Simulation summary

crystal  symmetry  case  experiment  functional  remark  result
AgInSe2  P42/m  +0.5% uniaxial strain along [100]  unstrained AgInSe2 (I-42d): volume 27.00 Å³/atom (diffraction)  PET-MAD-S 1.6 (machine-learned potential)  -  volume 33.5 Å³/atom
CsKO2  C2/c  -  -  DFT-LDA  -  electron effective mass 0.85 mₑ
K2Sc2Bi2S  I4/mmm, #139  -  -  DFT-LDA  doubtful: it includes the strain energy of another functional's geometry  E_form -1.11 eV per atom
Ni2Cu7  Immm, #71  -  -  DFT-LDA  doubtful: it includes the strain energy of another functional's geometry  E_form 0.01 eV per atom
C12H10Cl2HgN2O4  P-1, #2  -3% biaxial strain in the (001) plane  unstrained C12H10Cl2HgN2O4 (P-1): volume 11.63 Å³/atom (298 K, diffraction)  HSE06+D3  -  volume 10.9 Å³/atom
Ge2TiSe2Te2  C2/m, #12  -  -  rev-vdW-DF2  doubtful: the cell's symmetry or starting geometry may have kept it from a lower structure  density of states within about 0.2 eV of the Fermi energy 0.307 states/eV per atom
BaRhSi  P213, #198  -2% biaxial strain in the (110) plane  -  rMS-RPBEl  -  density of states within about 0.4 eV of the Fermi energy 0.672 states/eV per atom
CrPtF6  P-1, #2  spins alternating (100) planes  -  GGA-PBEsol  -  maximum site-projected spin moment 2.389 Bohr magnetons
Cs2TlCrF6  Fm-3m  -  -  PBEsol+DMFT  -  largest persistent d-electron local moment in the paramagnet 2.934 Bohr magnetons; largest instantaneous d-electron local moment 3.020 Bohr magnetons
CaRhO6Br  P312  +1.2% biaxial strain in the (0001) plane  -  HSE  -  lattice constant a 5.071 Å; length of lattice vector c 4.979 Å; theoretical density 4.775 g/cm³; ⟨dNN⟩ 1.897 Å; minimum first-shell distance around Ca 2.380 Å; longest Ca bond length in the first coordination shell 2.380 Å
Tl2TeCl4Br2  I4/mmm, #139  on the lattice of Cs2TeCl4Br2  -  HSE  -  computed smallest direct gap 3.366 eV
Ru7Co  Fm-3m, #225  -1.6% biaxial strain in the (001) plane  -  optB88-vdW  -  computed band-gap energy 0.00 eV